Relaxed structures from a DFT study of Re on Ti's site in Pb2ZrTiO6 (R3m)

They can include metastable forms and reference structures, such as a clean host or a free molecule. Learned potentials proposed many of the starting structures, and made any amorphous part.

A periodic cell (36 O, 12 Pb, 1 Re, 5 Ti and 6 Zr atoms, charge -1), relaxed in DD-RSH-CAM with forces of up to 0.20 eV/Å left:
60
Lattice="5.7339 -6.621 -4.7477 -2.867 8.2762 -4.7477 5.7339 6.621 4.7477" pbc="T T T"
O 4.262 2.46 -7.655
Re 2.858 1.657 -6.368
O 5.721 -1.717 -5.289
O 2.833 3.334 -5.26
O 1.424 5.817 -5.306
O 4.317 5.784 -5.308
O 7.164 5.796 -5.325
O 4.35 0.713 -5.241
Pb 2.913 -1.508 -4.739
Pb 0.032 3.305 -4.725
Pb 5.697 3.334 -4.716
Pb 2.904 8.246 -4.694
Zr 5.733 0.021 -3.854
Zr 2.855 4.94 -3.874
Zr 8.602 4.982 -3.86
O 7.218 -0.951 -2.86
O 5.707 1.753 -2.859
O 1.313 4.08 -2.854
O 4.356 4.064 -2.876
O 7.044 4.101 -2.879
O 2.888 6.709 -2.881
O 1.507 9.008 -2.871
O 4.191 9.072 -2.868
O 7.199 9.081 -2.887
O 4.208 -0.89 -2.843
O 8.605 6.666 -2.81
Pb 5.766 -3.214 -2.372
Pb 2.969 1.692 -2.406
Pb 8.722 1.673 -2.399
Pb 5.746 6.628 -2.341
Pb -0.001 6.7 -2.341
Ti 2.861 -1.653 -1.482
Ti 8.624 -1.638 -1.479
Ti 0.02 3.335 -1.498
Ti 5.772 3.309 -1.481
Ti 2.877 8.278 -1.478
O 2.843 -0.014 -0.585
O 8.577 -0.007 -0.58
O 1.398 2.435 -0.59
O 10.056 2.423 -0.586
O 4.299 2.456 -0.602
O 7.148 2.507 -0.572
O 5.664 4.93 -0.559
O 1.461 7.414 -0.558
O 4.271 7.446 -0.569
O 2.851 9.907 -0.57
O 4.318 12.369 -0.554
O 7.119 7.341 -0.47
Pb 0.051 0.197 -0.056
Pb 2.894 4.997 0.051
Zr 2.908 1.669 0.879
Zr 8.598 1.691 0.887
Zr 5.775 6.624 0.887
O 2.895 3.402 1.869
O 8.598 3.41 1.895
O 7.208 5.684 1.934
O 4.171 5.768 1.884
O 5.668 8.352 1.889
O 4.351 10.673 1.887
Pb 5.79 3.341 2.373

A periodic cell (36 O, 12 Pb, 1 Re, 5 Ti and 6 Zr atoms, charge -3), relaxed in DD-RSH-CAM with forces of up to 0.20 eV/Å left:
60
Lattice="5.7339 -6.621 -4.7477 -2.867 8.2762 -4.7477 5.7339 6.621 4.7477" pbc="T T T"
O 4.255 2.728 -7.604
O 1.502 2.91 -7.58
Pb 2.873 4.822 -7.186
Re 2.815 1.593 -6.551
O 5.718 -1.664 -5.387
O 2.887 3.398 -5.366
O 4.273 0.701 -5.256
O 1.374 5.804 -5.298
O 4.363 5.852 -5.284
O 7.188 5.858 -5.235
Pb 2.828 -1.392 -4.893
Pb 5.583 3.176 -4.756
Pb 0.175 3.3 -4.785
Pb 2.872 8.309 -4.712
Pb 8.571 8.243 -4.649
Zr 5.69 -0.063 -3.854
Zr 8.614 4.787 -3.885
Zr 2.888 4.992 -3.886
O 7.287 -0.816 -2.866
O 5.643 1.688 -2.929
O 7.053 3.919 -2.927
O 4.356 4.027 -2.9
O 1.379 4.074 -2.932
O 2.836 6.745 -2.892
O 4.262 9.042 -2.932
O 1.547 9.099 -2.928
O 4.175 -0.871 -2.82
O 8.661 6.2 -2.5
Pb 6.09 6.842 -2.488
Pb 2.854 1.644 -2.411
Pb 8.616 1.56 -2.397
Pb -0.24 6.66 -2.381
Ti 8.625 -1.655 -1.453
Ti 2.849 -1.642 -1.479
Ti 0.007 3.311 -1.53
Ti 5.724 3.337 -1.526
Ti 2.87 8.208 -1.504
O 2.881 9.915 -0.659
O 7.12 2.398 -0.64
O 4.302 2.455 -0.629
O 10.039 2.515 -0.634
O 1.462 2.574 -0.602
O 1.437 7.467 -0.579
O 2.83 0.027 -0.544
O 8.685 0.011 -0.535
O 5.734 4.836 -0.505
O 7.199 7.235 -0.468
O 4.263 7.465 -0.548
O 4.264 12.468 -0.466
Pb 2.89 5.033 0.035
Zr 2.907 1.727 0.856
Zr 8.554 1.834 0.856
Zr 5.757 6.622 0.884
O 4.439 10.554 1.779
O 2.967 3.493 1.873
O 4.201 5.797 1.882
O 5.82 8.361 1.852
O 8.394 3.452 1.976
O 7.2 5.754 1.956
Pb 5.799 3.364 2.378

A periodic cell (36 O, 12 Pb, 6 Ti and 6 Zr atoms), relaxed in HSE06:
60
Lattice="5.7339 -6.621 -4.7477 -2.867 8.2762 -4.7477 5.7339 6.621 4.7477" pbc="T T T"
O 4.224 2.406 -7.612
Ti 2.878 1.651 -6.229
O 5.751 -1.661 -5.327
O 4.274 0.8 -5.314
O 2.888 3.3 -5.325
O 1.408 5.763 -5.311
O 4.295 5.799 -5.315
O 7.148 5.786 -5.304
Pb 2.863 -1.654 -4.735
Pb 0.011 3.332 -4.737
Pb 5.733 3.281 -4.729
Zr 5.733 -0.022 -3.86
Zr 8.597 4.941 -3.857
Zr 2.877 4.975 -3.852
O 4.224 -0.927 -2.87
O 7.255 -0.857 -2.87
O 5.7 1.731 -2.882
O 1.371 4.055 -2.876
O 4.377 4.073 -2.865
O 7.093 4.051 -2.859
O 2.833 6.71 -2.855
O 8.582 6.701 -2.872
O 4.242 9.009 -2.88
O 7.241 9.031 -2.866
O 1.528 9.067 -2.878
Pb 5.758 -3.312 -2.399
Pb 8.583 1.603 -2.41
Pb 2.89 1.708 -2.405
Pb -0.005 6.594 -2.411
Pb 5.754 6.707 -2.414
Ti 8.616 -1.684 -1.477
Ti 2.88 -1.649 -1.478
Ti -0.003 3.294 -1.476
Ti 5.741 3.331 -1.477
Ti 2.862 8.262 -1.481
O 2.875 -0.012 -0.566
O 8.62 -0.009 -0.582
O 7.133 2.438 -0.562
O 1.415 2.468 -0.566
O 4.289 2.485 -0.568
O 10.028 2.503 -0.557
O 5.746 4.946 -0.561
O 4.28 7.43 -0.569
O 7.16 7.449 -0.572
O 1.426 7.475 -0.561
O 2.889 9.931 -0.58
O 4.291 12.434 -0.567
Pb 5.744 0.038 0.001
Pb 2.877 4.962 0.01
Pb 2.885 14.855 0.002
Zr 2.868 1.648 0.894
Zr 8.619 1.648 0.878
Zr 5.737 6.622 0.894
O 2.82 3.403 1.882
O 8.544 3.388 1.877
O 4.223 5.725 1.873
O 7.251 5.748 1.877
O 5.699 8.368 1.883
O 4.403 10.739 1.875
Pb 5.809 3.305 2.339

A periodic cell (36 O, 12 Pb, 6 Ti and 6 Zr atoms), relaxed in DD-RSH-CAM with forces of up to 0.11 eV/Å left:
60
Lattice="5.7339 -6.621 -4.7477 -2.867 8.2762 -4.7477 5.7339 6.621 4.7477" pbc="T T T"
O 4.211 2.421 -7.62
Pb 2.881 4.953 -7.123
Ti 2.875 1.649 -6.233
O 5.731 -1.668 -5.331
O 4.282 0.814 -5.327
O 2.869 3.297 -5.334
O 1.419 5.782 -5.322
O 4.307 5.783 -5.325
O 7.156 5.795 -5.321
Pb 2.863 -1.647 -4.718
Pb 0.009 3.326 -4.714
Pb 5.735 3.288 -4.709
Pb 8.607 8.243 -4.724
Pb 2.871 8.306 -4.722
Zr 5.732 -0.021 -3.854
Zr 8.598 4.942 -3.853
Zr 2.875 4.97 -3.846
O 4.21 -0.898 -2.876
O 7.248 -0.877 -2.876
O 5.725 1.734 -2.889
O 1.355 4.08 -2.881
O 4.374 4.064 -2.87
O 7.081 4.071 -2.868
O 2.857 6.713 -2.867
O 8.595 6.704 -2.881
O 1.514 9.048 -2.882
O 4.226 9.035 -2.884
O 7.235 9.023 -2.873
Pb 8.582 1.615 -2.383
Pb 2.88 1.681 -2.377
Pb 0.001 6.604 -2.383
Pb 5.755 6.688 -2.389
Ti 2.878 -1.658 -1.482
Ti 8.608 -1.678 -1.477
Ti -0.006 3.298 -1.477
Ti 5.737 3.327 -1.478
Ti 2.865 8.261 -1.482
O 2.862 -0.013 -0.577
O 8.603 -0.013 -0.586
O 1.423 2.481 -0.578
O 4.303 2.471 -0.575
O 7.148 2.46 -0.574
O 10.04 2.481 -0.57
O 5.733 4.945 -0.573
O 4.289 7.446 -0.581
O 7.172 7.435 -0.582
O 1.437 7.453 -0.576
O 2.867 9.925 -0.584
O 4.302 12.415 -0.577
Pb 2.871 4.959 0.032
Zr 2.864 1.648 0.896
Zr 8.611 1.653 0.886
Zr 5.735 6.62 0.898
O 2.845 3.404 1.874
O 8.58 3.396 1.873
O 4.214 5.739 1.867
O 7.244 5.734 1.868
O 5.727 8.37 1.871
O 4.389 10.715 1.871
Pb 5.781 3.306 2.367

A periodic cell (36 O, 12 Pb, 1 Re, 5 Ti and 6 Zr atoms, charge -1, net moment 2 μB), relaxed in HSE06 with forces of up to 0.14 eV/Å left:
60
Lattice="5.7339 -6.621 -4.7477 -2.867 8.2762 -4.7477 5.7339 6.621 4.7477" pbc="T T T"
O 4.255 2.437 -7.631
Re 2.86 1.651 -6.358
O 5.728 -1.704 -5.278
O 2.837 3.35 -5.266
O 1.422 5.819 -5.283
O 4.316 5.798 -5.295
O 7.164 5.787 -5.319
O 4.329 0.717 -5.248
Pb 2.913 -1.518 -4.752
Pb 0.031 3.313 -4.736
Pb 5.687 3.338 -4.742
Pb 2.9 8.256 -4.717
Zr 5.733 0.019 -3.857
Zr 2.856 4.946 -3.872
Zr 8.598 4.975 -3.869
O 7.226 -0.93 -2.854
O 5.698 1.752 -2.861
O 4.359 4.069 -2.865
O 7.047 4.09 -2.878
O 2.887 6.712 -2.867
O 1.502 9.011 -2.871
O 4.202 9.067 -2.872
O 7.211 9.071 -2.875
O 4.218 -0.892 -2.832
O 1.331 4.078 -2.844
O 8.599 6.662 -2.817
Pb 5.762 -3.229 -2.375
Pb 2.955 1.7 -2.429
Pb 8.717 1.684 -2.418
Pb 5.745 6.636 -2.37
Pb 0.007 6.687 -2.368
Ti 2.863 -1.651 -1.477
Ti 8.623 -1.635 -1.477
Ti 0.018 3.337 -1.49
Ti 5.771 3.31 -1.478
Ti 2.876 8.278 -1.478
O 2.832 -0.007 -0.575
O 8.59 -0.006 -0.568
O 1.4 2.432 -0.574
O 10.058 2.422 -0.569
O 4.294 2.459 -0.589
O 7.152 2.497 -0.561
O 5.672 4.937 -0.555
O 1.459 7.42 -0.552
O 4.276 7.449 -0.559
O 2.855 9.916 -0.562
O 7.147 7.36 -0.465
O 4.315 12.368 -0.539
Pb 0.047 0.172 -0.096
Pb 2.887 4.99 0.031
Zr 2.892 1.665 0.876
Zr 8.606 1.691 0.884
Zr 5.774 6.621 0.877
O 2.877 3.399 1.873
O 8.598 3.403 1.906
O 7.206 5.68 1.932
O 4.183 5.759 1.884
O 5.668 8.349 1.89
O 4.347 10.671 1.89
Pb 5.788 3.338 2.348

A periodic cell (36 O, 12 Pb, 1 Re, 5 Ti and 6 Zr atoms, charge -1, net moment 2 μB), relaxed in DD-RSH-CAM:
60
Lattice="5.7339 -6.621 -4.7477 -2.867 8.2762 -4.7477 5.7339 6.621 4.7477" pbc="T T T"
O 4.239 2.422 -7.61
Re 2.862 1.647 -6.345
O 5.726 -1.61 -5.284
O 4.345 0.814 -5.266
O 2.894 3.367 -5.306
O 1.429 5.795 -5.322
O 4.312 5.802 -5.33
O 7.152 5.775 -5.333
Pb 2.91 -1.602 -4.7
Pb -0.008 3.336 -4.713
Pb 5.716 3.309 -4.714
Pb 2.885 8.268 -4.706
Zr 2.876 4.953 -3.88
Zr 8.574 5.014 -3.868
Zr 5.736 0.016 -3.836
O 4.215 -0.897 -2.856
O 7.243 -0.904 -2.864
O 5.72 1.765 -2.853
O 1.395 4.055 -2.901
O 4.387 4.088 -2.872
O 7.069 4.074 -2.872
O 2.889 6.704 -2.874
O 1.52 9.006 -2.866
O 4.195 9.039 -2.866
O 8.591 6.651 -2.778
O 7.218 9.052 -2.84
Pb 5.771 -3.24 -2.365
Pb 2.881 1.738 -2.369
Pb 8.697 1.742 -2.388
Pb 5.673 6.596 -2.374
Pb 0.039 6.658 -2.334
Ti 2.872 -1.648 -1.466
Ti 8.62 -1.627 -1.472
Ti 5.764 3.297 -1.483
Ti 0 3.368 -1.529
Ti 2.87 8.292 -1.48
O 2.879 -0.05 -0.556
O 8.57 -0.04 -0.55
O 4.309 2.465 -0.572
O 7.141 2.488 -0.55
O 5.704 4.946 -0.579
O 1.453 7.444 -0.559
O 4.277 7.435 -0.572
O 2.859 9.917 -0.585
O 4.311 12.376 -0.574
O 1.456 2.298 -0.531
O 10 2.325 -0.519
O 7.133 7.417 -0.508
Pb 0.043 0.307 -0.17
Pb 2.866 4.991 0.06
Zr 2.9 1.663 0.892
Zr 8.596 1.665 0.9
Zr 5.758 6.615 0.87
O 4.31 10.665 1.832
O 2.857 3.398 1.862
O 8.58 3.403 1.877
O 4.208 5.738 1.881
O 7.225 5.717 1.909
O 5.677 8.329 1.893
Pb 5.78 3.351 2.373
